{"compound": "Sc10CrBi5", "space_group": "I422", "method": "GGA-PBE", "largest spin moment on one atom [μB]": 2.500}
{"compound": "Li2MnO2F", "space_group": "Cc", "system": "biaxially strained by +2% in the (001) plane", "method": "GGA-PBEsol", "largest spin moment on one atom [μB]": 3.611, "energy relative to the unstrained cell [meV/atom]": 3.825, "mean in-plane stress, positive in tension [GPa]": 3.939}
{"compound": "K4V2O7", "space_group": "C2/m", "method": "PBE+U", "largest spin moment on one atom [μB]": 0.000}
{"compound": "Cs2Cr2P2O7", "space_group": "Imm2", "method": "PBE+U", "largest spin moment on one atom [μB]": 2.970}
{"compound": "SrCaTiMnO6", "space_group": "Pmmm", "method": "GGA-PBEsol", "largest spin moment on one atom [μB]": 2.292}
{"compound": "Gd5Ir2Zn4", "space_group": "Pbam", "method": "PBE+U", "largest spin moment on one atom [μB]": 7.040}
{"compound": "Ba3Ru2CrO9", "space_group": "P63/mmc", "method": "r²SCAN", "largest spin moment on one atom [μB]": 2.640}
{"compound": "MnGa4", "space_group": "Im-3m", "method": "r²SCAN", "largest spin moment on one atom [μB]": 2.002, "observed": "ordered moment 0.8 μB (for Mn, at 1.5 K, by neutron powder diffraction, on a polycrystal)"}
{"compound": "YCo6Ni6B6", "space_group": "R-3m", "method": "GGA-PBE", "largest spin moment on one atom [μB]": 0.130}
{"compound": "Ni2GaAl2Pb5", "space_group": "Imm2", "method": "GGA-PBE", "largest spin moment on one atom [μB]": 0.000}
{"compound": "Cr5Ga11Al2", "space_group": "Amm2", "method": "GGA-PBE", "largest spin moment on one atom [μB]": 2.410}
{"compound": "Hf2ZrMoO8", "space_group": "Pmm2", "method": "GGA-PBEsol", "largest spin moment on one atom [μB]": 1.711}
{"compound": "FeI2", "system": "free-standing 2D crystal", "method": "HSE", "largest spin moment on one atom [μB]": 3.580}
{"compound": "RbMn3F10", "space_group": "Pmma", "method": "r²SCAN", "largest spin moment on one atom [μB]": 4.040}
{"compound": "Be3CoO4", "space_group": "I-42m", "method": "PBEsol+U", "largest spin moment on one atom [μB]": 2.705}
{"compound": "Fe3Co3Si2", "space_group": "R3m", "system": "biaxially strained by -3% in the (0001) plane", "method": "DFT-LDA", "largest spin moment on one atom [μB]": 2.808}
{"compound": "MgFeGeO4", "space_group": "Pnma", "method": "PBE+U", "largest spin moment on one atom [μB]": 3.750}
{"compound": "GeCrTe3", "system": "sheet", "method": "HSEsol", "largest spin moment on one atom [μB]": 3.265}
{"compound": "V7Ru6C8", "space_group": "P6/m", "method": "GGA-PBE", "largest spin moment on one atom [μB]": 0.000}
{"compound": "BaInCrF7", "space_group": "C2/c", "method": "r²SCAN", "largest spin moment on one atom [μB]": 3.740}
{"compound": "CuWO4", "space_group": "P-1", "system": "+3% biaxial strain in the (010) plane", "method": "HSE", "largest spin moment on one atom [μB]": 0.760, "observed": "unstrained CuWO4 (triclinic cuproscheelite, P-1): ordered moment 0.67 μB (for Cu)"}
{"compound": "CoNiF4", "space_group": "P21/c", "method": "GGA-PBEsol", "largest spin moment on one atom [μB]": 2.603}
{"compound": "K4NiCr2O6", "space_group": "C2/m", "method": "r²SCAN", "largest spin moment on one atom [μB]": 2.770}
{"compound": "Ba3FeGe5O14", "space_group": "P1", "method": "PBE+U", "largest spin moment on one atom [μB]": 3.750}
{"compound": "MnHgSSe", "space_group": "P3m1", "system": "P = 0.5 GPa", "method": "GGA-PBEsol", "largest spin moment on one atom [μB]": 4.243}
{"compound": "CaMn2Se3", "space_group": "P-3m1", "method": "HSE", "remark": "not the ground state", "largest spin moment on one atom [μB]": 4.514}
{"compound": "Fe2InO4", "space_group": "R-3m", "system": "spins ferromagnetic", "method": "GGA-PBEsol", "largest spin moment on one atom [μB]": 3.812}
{"compound": "NaFeHf2O6", "space_group": "Amm2", "method": "HSE", "remark": "not the ground state", "largest spin moment on one atom [μB]": 4.133}
{"compound": "CoPt5Ge5", "space_group": "P21/m", "method": "GGA-PBE", "largest spin moment on one atom [μB]": 0.000}
{"compound": "CrOCl", "system": "sheet", "method": "GGA-PBE", "largest spin moment on one atom [μB]": 2.805}
{"compound": "ordered MnS0.5Se0.5", "space_group": "C222", "system": "[001]–[100] shear strain: +2.25%", "method": "GGA-PBEsol", "largest spin moment on one atom [μB]": 3.935}
{"compound": "La2Mn2O3Se2", "space_group": "I4/mmm", "system": "-3% axial strain in the [100] direction", "method": "r²SCAN", "largest spin moment on one atom [μB]": 3.928, "energy relative to the unstrained cell [meV/atom]": 7.185, "uniaxial stress, positive in tension [GPa]": -4.335, "observed": "unstrained La2Mn2O3Se2 (tetragonal layered, I4/mmm): ordered moment 4.5 μB (for Mn, neutron powder diffraction)"}